DFT results

With GGA-PBE, we obtain for ordered Mg2Sn0.5Si0.5 [P4/mmm, no. 123] a calculated band-gap energy of 0.00 eV. With rev-vdW-DF2, we obtain for a (001)-oriented surface of scheelite lanthanum orthoniobate (11.7 Å thick) a calculated band-gap energy of 3.87 eV. Measurements on bulk LaNbO4 (monoclinic fergusonite, C2/c) find a band gap of 4.35 eV (powder, UV-vis diffuse reflectance). With revPBE+D3(BJ), we obtain for a (101)-oriented surface of CaCdF4 [P4/mmm, no. 123] (12.7 Å thick) a calculated band-gap energy of 4.25 eV. With HSE06, we obtain for HgReO3 [Pm-3m, no. 221] a calculated band-gap energy of 0.00 eV. Calculations on a (100)-oriented surface of HInO2 [Pmn21, no. 31] (4.9 Å thick) with HSE06@PBE yield a calculated band-gap energy of 3.14 eV. When HInO2 (Pmn21) is measured, the optical gap is 3.7 eV (at an unstated temperature, by diffuse reflectance, on a powder). Calculations on a (001)-oriented surface of lutetium orthotantalate (LuTaO4) [P2/c, no. 13] (7.9 Å thick) with GGA-PBE yield a calculated band-gap energy of 3.13 eV. Calculations on SrCaCl4 [R-3m] with SCAN yield a calculated band-gap energy of 5.65 eV. With r²SCAN+rVV10, we obtain for a sheet of BiSbSeTe2 [R3m] (2 layers) a calculated band-gap energy of 0.58 eV. Calculations on a 2D form of Sn2PtSSe5 [Cm, no. 8] (1-layer-thick film) with r²SCAN yield a calculated band-gap energy of 1.78 eV. With HSE06, we obtain for Mg6As2BiSb [Fmm2, no. 42] a calculated band-gap energy of 0.66 eV. With GGA-PBE, we obtain for the (010) surface of B3N2P [Cm] (5.3 Å film) a calculated band-gap energy of 0.00 eV. With HSE06@PBE, we obtain for the (010) surface of BiInS3 [P21/m] (7.7 Å film) a calculated band-gap energy of 2.49 eV. As measured, BiInS3 (Pnma) has a band gap of 1.3 eV (film, 500 nm, optical absorption). Calculations on MnCoGe2 [C2/m, no. 12] with LDA yield a calculated band-gap energy of 0.00 eV. Calculations on a 2D form of 3R-molybdenum(IV) sulfide (3 ML) with rev-vdW-DF2 yield a calculated band-gap energy of 1.01 eV. Calculations on nisbite (nickel diantimonide) with r²SCAN yield a calculated band-gap energy of 0.00 eV. Calculations on a (110)-oriented surface of γ''-iron mononitride (6.0 Å thick) with r²SCAN yield a calculated band-gap energy of 0.23 eV.